First-principles data

trigonal Hf$_2$Sn$_2$O [P$\bar{3}$m1, No. 164] by DFT (PBEsol) => calculated band gap 0.00 eV
cubic ordered HgSe$_{0.25}$S$_{0.75}$ [P$\bar{4}$3m, No. 215] by DFT (r2SCAN) => cell volume per atom 27.0 Å3/atom
cubic CaAg$_2$In [Fm$\bar{3}$m, No. 225], under an applied pressure of 6 GPa by DFT (PBEsol) (remark: without LO-TO splitting) => highest phonon wavenumber at q = 0 (without LO–TO splitting) 229 cm⁻¹
Cu3Au-type MnNi$_3$, (001) plane strained biaxially by -1.6% by DFT (r2SCAN) => cell volume per atom 11.0 Å3/atom [measured: unstrained MnNi3 (Pm-3m): volume = 11.60 Å³/atom (diffraction)]
tetragonal Sc$_8$Zr$_2$ZnIn [I4/mmm, No. 139] by hybrid DFT (HSE06) => lowest Γ-point phonon frequency excluding acoustic modes (imaginary reported as negative) 75.39 cm⁻¹
Ag2CuAuSb2 [P-4m2] by DFT (PBEsol) => calculated band gap 0.00 eV
rhombohedral ordered Ga$_{0.5}$Al$_{0.5}$N [R3m, No. 160] by HSE12s => calculated band gap 4.20 eV
hexagonal Zr$_4$GaC$_2$S [P$\bar{6}$m2, No. 187] by SevenNet-0 (machine-learned potential) => lowest Γ-point phonon frequency excluding acoustic modes (imaginary reported as negative) 59.27 cm⁻¹
rhombohedral Zr$_2$Pt$_2$GeSn [R3m, No. 160] by PET-MAD-S 1.6 (machine-learned potential) => compression modulus 134 GPa
trigonal In$_3$PAs$_2$ [P3m1, No. 156], constrained to the In$_3$PSb$_2$ lattice by hybrid DFT (HSE06) => calculated band gap 0.00 eV [measured: unstrained In3PAs2 (alloy, F-43m): band gap = 0.7 eV (0 K, transmission edge and photoluminescence)]
orthorhombic BaPtZn [Cmcm, No. 63] by BEEF-vdW => density of electronic states g(E) within roughly 0.4 eV on either side of the Fermi level 0.442 states/eV per atom
SrPb3S4 [R-3m], +0.5% uniaxial strain along [1-100] by hybrid DFT (HSE06) => calculated smallest direct gap 1.460 eV, total energy per atom referenced to zero strain 0.141 meV per atom, stress along the uniaxial loading direction (positive for tension) 0.338 GPa
cubic NaBaScWO$_6$ [F$\bar{4}$3m, No. 216] by DFT (PBEsol) (remark: doubtful) => hole effective mass m$_h$* harmonically averaged over directions 1.549 m_e
orthorhombic TaWRu$_3$ [Cmcm, No. 63] by r²SCAN+SOC => density of electronic states g(E) within roughly 0.2 eV on either side of the Fermi level 0.646 states/eV per atom
rhombohedral BeCd$_3$ZnTe$_5$ [R3m, No. 160] by PET-OMat-S (machine-learned potential) (remark: without LO-TO splitting) => highest phonon wavenumber at q = 0 (without LO–TO splitting) 456 cm⁻¹
fluorite-type AuIn$_2$, (110) plane strained biaxially by +0.5% by DFT (PBEsol) => density of electronic states g(E) within roughly 0.2 eV on either side of the Fermi level 0.345 states/eV per atom, average Fermi velocity 11.54 10⁵ m/s, total energy per atom referenced to zero strain 0.180 meV per atom, mean biaxial stress (tension positive) 0.396 GPa